r2SCAN meta-GGA predicts that Ti$_3$Pd$_2$PtGe$_2$Si (Amm2, #38) (uniaxially strained by +3% along [001]) has a density of states within about 0.2 eV of the Fermi level of 0.439 states/eV per atom, an energy relative to the unstrained cell of 7.255 meV/atom and a uniaxial stress, positive in tension of 5.067 GPa.
GGA-PBEsol gives Pd$_2$Sn$_3$ (P6$_3$/mmc, #194) (biaxial ε$_∥$ = -3%, (10$\bar{1}$0) plane) a calculated band gap of 0.00 eV.
PBEsol+DMFT predicts that Sc$_5$CoGa$_4$ (P4/mmm, #123) (biaxial ε$_∥$ = -2%, (001) plane) has a largest lasting moment of a d shell in the paramagnet of 0.472 μB, a largest instantaneous moment of a d shell of 1.491 μB and a mass enhancement of the quasiparticles of 1.312.
PBEsol+D3(BJ) predicts that NaAlSe$_2$ (P$\bar{3}$m1, #164) has a formation energy of -1.10 eV/atom.
GGA-PBEsol predicts that AuCu6In (P-6m2) has a volume of 13.2 Å³/atom.
CHGNet 0.3.0+D3(BJ) (machine-learned potential) gives AsS (C2/c, #15) (remark: doubtful: it relaxed to a cell whose proportions differ from the given one's by over 8%) a volume of 21.5 Å³/atom. As measured, it has a volume of 25.08 Å³/atom (diffraction).
PET-OMat-S (machine-learned potential) predicts that Ba$_5$V$_5$O$_{14}$ (P$\bar{3}$m1, #164) (biaxial ε$_∥$ = +1.5%, (0001) plane) has an energy relative to the unstrained cell of 3.891 meV/atom and a mean in-plane stress, positive in tension of 2.651 GPa.
GGA-PBEsol predicts that CdAc$_2$O$_4$ (I4/mmm, #139) has a density of 9.051 g/cm³, a mean distance to the nearest neighbour of 2.223 Å, a lattice constant a of 4.225 Å, a lattice constant c of 12.96 Å and a mean distance from the Cd site to its 4 nearest neighbours of 2.112 Å.
HSE06+D3(BJ) predicts that C$_{20}$H$_{14}$F$_4$O$_4$ (P$\bar{1}$, #2) (under an applied pressure of 1 GPa) (remark: without LO-TO splitting) has a highest zone-center phonon of 3280 cm-1.
GGA-PBEsol gives RbAgC2 (P42/mmc) a shear modulus (Hill average) of 12.49 GPa, a Young's modulus (Hill average) of 32.43 GPa, an elastic constant C11 of 163.1 GPa, an elastic constant C12 of 4.56 GPa and an elastic constant C13 of 6.29 GPa.
r2SCAN-L gives MoAu$_2$ (Immm, #71) a calculated band gap of 0.00 eV.
GGA-PBEsol predicts that CdHg$_4$Se$_5$ (I$\bar{4}$, #82) (biaxial ε$_∥$ = -1.5%, (001) plane) has a volume of 28.6 Å³/atom.
TM gives BaCrO$_4$ (I4$_1$/a, #88) (-1.5% axial strain along [100] at fixed cross-section) an electron effective mass of 3.59 m_e.
HSE06+D3 gives C$_5$H$_9$NO$_6$S (P$\bar{1}$, #2) a longest distance from H to its first shell of neighbours of 1.339 Å.
AM05 gives BaSrZr$_2$O$_6$ (Imm2, #44) (+2% axial strain along [100] at fixed cross-section) a calculated band gap of 3.36 eV.
GGA-PBEsol gives Ga$_2$Al$_4$AsSb$_5$ (Pmm2, #25) a shear modulus (Hill average) of 30.90 GPa, a Young's modulus (Hill average) of 78.16 GPa, a Poisson's ratio (Hill average) of 0.265, a Vickers hardness (empirical estimate) of 4.666 GPa and a longitudinal speed of sound in a polycrystal of 4.580 km/s.
SCAN predicts that Cs$_2$TlPO$_4$ (Imm2, #44) has a formation energy of -2.16 eV/atom.
DFT-LDA gives BaHfAs$_2$O$_8$ (P$\bar{3}$m1, #164) (lattice fixed to that of BaHfP$_2$O$_8$) an electron effective mass of 0.49 m_e.
GGA-PBEsol predicts that TaFe$_2$Al (P4/mmm, #123) (remark: without LO-TO splitting) has a highest zone-center phonon of 385 cm-1.
PET-OMAD-S+D3(BJ) (machine-learned potential) predicts that Cd$_2$As$_3$I (C2/c, #15) (biaxial ε$_∥$ = +2%, (010) plane) has an energy relative to the unstrained cell of 3.625 meV/atom and a mean in-plane stress, positive in tension of 1.177 GPa.
r2SCAN meta-GGA predicts that Sc3RhCo2 (I4/mmm) (I4/mmm order with 67% unlike pairs) has a spin polarisation near the Fermi level of 14.50 % and a largest spin moment on one atom of 1.105 μB.
WC predicts that KTaSe$_2$ (P6$_3$/mmc, #194) has a calculated band gap of 0.63 eV.
GGA-PBEsol predicts that InGeO3 (P-31m) has a static dielectric constant of 9.7.
r2SCAN+D3(BJ)-ATM predicts that C4H10N2O4 (Pccn) (+2% biaxial strain in the (010) plane, other dimensions held) (remark: doubtful: the cell isn't fully relaxed) has a hole mass (harmonic mean over directions) of 8.057 m_e, an energy relative to the unstrained cell of 0.850 meV/atom and a mean in-plane stress, positive in tension of 0.675 GPa.
r2SCAN meta-GGA gives Ni$_3$Sn (P6$_3$/mmc, #194) (under an applied pressure of 2 GPa) a volume of 12.4 Å³/atom. Experiment gives Ni3Sn (P63/mmc) at ambient pressure a volume of 12.89 Å³/atom (diffraction).
HSE06 hybrid DFT gives ScLiAlSn (Pmmm, #47) a calculated band gap of 0.00 eV.
SCAN predicts that Ir2Rh3Ag (P3m1) (-0.75% uniaxial strain along [0001]) has a density of states within about 0.2 eV of the Fermi level of 1.157 states/eV per atom.
HSE06 hybrid DFT gives TiMo2Al2 (P4/mbm) a volume of 15.3 Å³/atom.
HSEsol predicts that NbMn$_2$Te$_6$ (C2/m, #12) has a largest spin moment on one atom of 3.936 μB.
WC predicts that Ti$_5$Ru$_6$ (Immm, #71) (biaxial ε$_∥$ = -2%, (100) plane) has a density of states within about 0.4 eV of the Fermi level of 0.701 states/eV per atom.
HSEsol gives Rb$_3$CoH$_6$ (Fm$\bar{3}$m, #225) (under an applied pressure of 3 GPa) an onset of strong absorption (10 per μm) of 6.232 eV, a reflectance at 589 nm of 8.114 %, a refractive index at 589 nm of 1.797, an extinction coefficient at 589 nm of 0.000, a refractive index at 193 nm of 2.826 and an extinction coefficient at 193 nm of 0.255.
GGA-PBEsol predicts that LaSc6InN8 (C2/m) has a formation energy of -1.60 eV/atom.